First-principles data

Task: estimate the PBEsol+SOC result for L10 CoPt.
Answer: average DOS within approximately ±0.4 eV of the Fermi level 1.230 states/eV per atom, maximum site-projected spin moment 1.835 μ_B and maximum on-site orbital magnetic moment (absolute value) 0.098 μ_B
Measurements on it find an ordered moment of 1.7 μB (for Co, on a powder).

Task: estimate the DFT-PBEsol result for Zn substituting for Ga in Mo4GaSe8 in F-43m (1 in 4).
Answer: average DOS within approximately ±0.4 eV of the Fermi level 0.542 states/eV per atom, spin polarization ratio near the Fermi energy -10.05 %, total spin magnetic moment of the cell 4.276 μ_B and maximum site-projected spin moment 0.207 μ_B

Q: What does TM give for Au substituting for Ir (next to 10 Ir and 2 Rh) in Ir7Rh in Fm-3m (1 in 28)?
A: The average DOS within approximately ±0.4 eV of the Fermi level is 0.995 states/eV per atom.

Task: estimate the r²SCAN+D4 result for a Ga-on-Au substitution (site 3 of 3) in Au5Ag intermetallic in P-6m2, #187 (20% Ga).
Answer: average DOS within approximately ±0.4 eV of the Fermi level 0.262 states/eV per atom

Q: What does TM give for a neutral La-site vacancy (next to 4 Br and 2 Cl) in ordered La2Br2.5Cl0.5 in C2/m, #12 (30-atom cell)?
A: The average DOS within approximately ±0.4 eV of the Fermi level is 0.453 states/eV per atom.

Q: What does revTPSS give for InGa2AsSb2 in P3m1, #156?
A: The average DOS within approximately ±0.4 eV of the Fermi level is 0.083 states/eV per atom.

Task: estimate the DFT-r2SCAN result for BaCuMnSe3 (barium copper manganese selenide) in Cmcm, #63.
Answer: average DOS within approximately ±0.4 eV of the Fermi level 0.479 states/eV per atom, spin polarization ratio near the Fermi energy 70.78 % and maximum site-projected spin moment 4.251 μ_B

Q: What does DFT-HSE06 give for Hf3Ag in Pm-3n?
A: The average DOS within approximately ±0.4 eV of the Fermi level is 0.792 states/eV per atom.

Q: What does MS-PBEl give for a neutral Ba-site vacancy (site 2 of 2) in Ba3ScBi2O9 (barium scandium bismuth oxide) in P-3m1, #164 (30-atom cell)?
A: The average DOS within approximately ±0.4 eV of the Fermi level is 0.154 states/eV per atom.

Q: What does HSE06+D3(BJ) give for TaMo3Se6Te2 in P-6m2, #187 (remark: doubtful: the cell's symmetry or starting geometry may have kept it from a lower structure)?
A: The average DOS within approximately ±0.4 eV of the Fermi level is 0.207 states/eV per atom.

Q: What does r²SCAN+SOC give for a Ge-on-Al substitution in B20 PdAl (1 in 16)?
A: The average DOS within approximately ±0.4 eV of the Fermi level is 0.207 states/eV per atom.

Task: estimate the r²SCAN+SOC result for a Hg-on-Zn substitution in CaCu8Zn4 intermetallic in C2/m, #12 (1 in 8).
Answer: average DOS within approximately ±0.4 eV of the Fermi level 0.338 states/eV per atom

Task: estimate the DFT-PBEsol result for NiAg2Ir4 intermetallic in Cm, #8.
Answer: average DOS within approximately ±0.4 eV of the Fermi level 1.163 states/eV per atom

Task: estimate the SOGGA result for IrNiSi (iridium nickel silicide) in F-43m, #216.
Answer: average DOS within approximately ±0.4 eV of the Fermi level 0.408 states/eV per atom

Task: estimate the DFT-HSE06 result for an Ir-on-Pt substitution (site 3 of 3) in Th3Pt4 intermetallic in R-3, #148 (12.5% Ir).
Answer: average DOS within approximately ±0.4 eV of the Fermi level 0.494 states/eV per atom

Q: What does HSEsol give for a neutral Al-site vacancy in Sc2Mn3Al intermetallic in R-3m, #166 (24-atom cell)?
A: The average DOS within approximately ±0.4 eV of the Fermi level is 0.543 states/eV per atom.

Q: What does HISS give for a neutral P-site vacancy (next to 1 Pd and 3 Si) in PdSi2P3 in Imm2, #44 (30-atom cell) (remark: doubtful: the average over energy may be far from the value at the Fermi level itself, and can even change the other way)?
A: The average DOS within approximately ±0.4 eV of the Fermi level is 0.090 states/eV per atom.

Task: estimate the DFT-HSE06 result for a neutral Bi-on-Sn antisite in Sc4SnBiN2 (scandium tin bismuth nitride) in P-6m2, #187 (32-atom cell).
Answer: average DOS within approximately ±0.4 eV of the Fermi level 0.397 states/eV per atom

Q: What does rVV10 give for a neutral Se vacancy (site 2 of 2) in Hf2S2SeTe in P1 (24-atom cell) (remark: doubtful: it relaxed to a cell whose proportions differ from the given one's by over 8%)?
A: The average DOS within approximately ±0.4 eV of the Fermi level is 0.373 states/eV per atom.

Q: What does DFT-HSE06 give for Nb5W intermetallic in Cmmm, #65?
A: The average DOS within approximately ±0.4 eV of the Fermi level is 1.029 states/eV per atom.

Task: estimate the DFT-HSE06 result for a Ga-on-Si substitution in Sc2AlSi2 (scandium aluminum silicide) in C2/m, #12 (1 in 12).
Answer: average DOS within approximately ±0.4 eV of the Fermi level 0.377 states/eV per atom

Q: What does r²SCAN+SOC give for a neutral Ba-site vacancy in BaCu2Al3 intermetallic in Cmcm, #63 (24-atom cell)?
A: The average DOS within approximately ±0.4 eV of the Fermi level is 0.317 states/eV per atom.

Q: What does DFT-PBEsol give for a Zr-on-Sc substitution in ScPtNiSn intermetallic in F-43m, #216 (1 in 8)?
A: The average DOS within approximately ±0.4 eV of the Fermi level is 0.592 states/eV per atom.

Q: What does DFT-r2SCAN give for a neutral Y-on-La antisite in La6YSe8 (lanthanum yttrium selenide) in I4/mmm, #139 (30-atom cell)?
A: The average DOS within approximately ±0.4 eV of the Fermi level is 0.495 states/eV per atom.